Calculations on Cd3Zr2O7 in Cmc21, #36 with r2SCAN+rVV10 yield a ρ of 6.74 g/cm³, an energy above the convex hull of competing phases of 56 meV atom⁻¹ and a cohesive energy of 5.47 eV/atom.
Calculations on Ba2AuIn5 in Cmcm, #63 with DFT-r2SCAN yield a ξ_clean (r²SCAN) of 2210 nm, a r2SCAN London penetration depth λL in the clean limit of 85 nm, a λ⟨ω²⟩ (r2SCAN) of 32 meV², an Allen-Dynes logarithmic average frequency ωln calculated with the r2SCAN functional of 6.7 meV and a pair-breaking current density in the absence of defects of 0.64 MA/cm².
With Boltzmann equation in r2SCAN, with Te's mass set to 32, we obtain for wurtzite MgTe (temperature: 300, mass of: Te, mass: 32.0) a directionally averaged κL at 300 K from the r2SCAN phonon BTE with one element's mass altered of 19.29 W/mK, a largest eigenvalue of κ_lat (r2SCAN, phonon BTE, T = 300 K, one element's mass altered) of 19.40 W/mK, a r2SCAN BTE phonon thermal conductivity κph in the direction of poorest heat conduction at 300 K, with one element assigned a different mass of 19.24 W/mK, a ratio of maximum to minimum directional lattice thermal conductivity at 300 K from the Boltzmann transport equation with r2SCAN and an altered atomic mass for one element of 1.01, a direction-averaged κL at 300 K without isotope scattering (r2SCAN phonon BTE, modified atomic mass for one element) of 20.06 W/mK and an average frequency-normalised phonon broadening at 300 K from Boltzmann transport in r2SCAN with a modified mass for one element of 1.03 %.
With Boltzmann equation in r2SCAN, we obtain for Cu2GaAlSe4 in I-4, #82 a coherence fraction κC/(κP + κC) at 300 K from r2SCAN BTE calculations of 1.45 %, a κph anisotropy ratio (max/min, 300 K, r2SCAN-BTE) of 1.01, a smallest eigenvalue of the κL tensor at 300 K (r2SCAN-BTE) of 6.78 W/mK, a mean phonon Γ/ω at 300 K (r2SCAN BTE) of 1.73 % and a κl,avg (300 K, phonon BTE, r2SCAN) of 6.80 W/mK.
Calculations on CuTi2O5 in C2/c, #15 with DFT-r2SCAN yield an E_form of -2.63 eV/atom.
Calculations on wurtsalt ZnZrN2 (temperature: 300) with DFT-HSE06 yield a HSE06 lattice thermal conductivity κ_lat in the c direction at 300 K from the phonon Boltzmann equation of 8.90 W/mK.
Calculations on NaCl-type ThAs with DFT-r2SCAN yield an E_form of -1.60 eV/atom.
With DFT-r2SCAN, we obtain for CrP2O7 in P21, #4 a shear elastic modulus of 46 GPa and an elastic modulus of 113 GPa.
Calculations on the CsRh4Sb12(301) surface in Im-3, #204 with DFT-r2SCAN yield a surface formation energy of 0.86 J/m2.
With r2SCAN+rVV10, we obtain for Sr2CaAs2 in Ibam, #72 a lattice thermal conductivity along the most conductive direction at 300 K (BTE, r2SCAN) of 1.81 W/mK.
Calculations on the Fe13Pt3(031) surface in Amm2, #38 with DFT-r2SCAN yield a surface formation energy of 2.39 J/m2.
With DFT-HSE06, we obtain for Sr3Sc4O9 in R3, #146 a calculated electronic band gap of 5.07 eV.
With B3LYP, we obtain for chalcopyrite AgAlS2 (remark: without LO-TO splitting) a highest phonon wavenumber at q = 0 (without LO–TO splitting) of 419 cm⁻¹.
Calculations on Y3HgSe2 in Immm with DFT-r2SCAN yield a ρ of 6.82 g/cm³, an energy above the convex hull of competing phases of 13 meV atom⁻¹ and a D(EF) of 0.36 per eV per atom.
With r2SCANh, we obtain for Sb2O3 in Pccn, #56 a calculated electronic band gap of 3.26 eV. Experimentally, Sb2O3 (Pccn) has an optical gap of 3.32 eV (taking the transition as direct, at an unstated temperature, by diffuse reflectance, on a powder).
Calculations on orthorhombic ZnGeN2 in Pna21, #33 with DFT-r2SCAN yield an E_form of -0.32 eV/atom.
With DFT-r2SCAN, we obtain for the Sc5MgIn2(104) surface in Amm2, #38 a surface formation energy of 1.20 J/m2.
With DFT-r2SCAN, we obtain for the Pb3O4(100) surface in Pbam, #55 a surface formation energy of 0.32 J/m2.
Calculations on TlAg4Se3 in P4/mmm, #123 with r2SCAN+rVV10 yield a compression modulus of 48 GPa.
Calculations on RbReO4 in I41/a, #88 with DFT-HSE06 yield an E_form of -1.87 eV/atom. Experimentally, it has a formation enthalpy of -256.9 kcal/mol (298 K).
With r2SCAN+rVV10, we obtain for K4ZnP2 in R-3m, #166 a lattice thermal conductivity along the most conductive direction at 300 K (BTE, r2SCAN) of 1.69 W/mK.
Calculations on BiAl2S4 in P4/nnc, #126 with DD-r2SCANH with spin-orbit coupling yield a calculated electronic band gap of 2.81 eV.
Calculations on AgIn3As2Se2 in P-4m2, #115 with QSGW yield a minimum direct band gap (QSGW) of 0.64 eV.
With DFT-r2SCAN, we obtain for Sr2Cu3O5 in Cmmm, #65 a shear elastic modulus of 58 GPa and an elastic modulus of 149 GPa.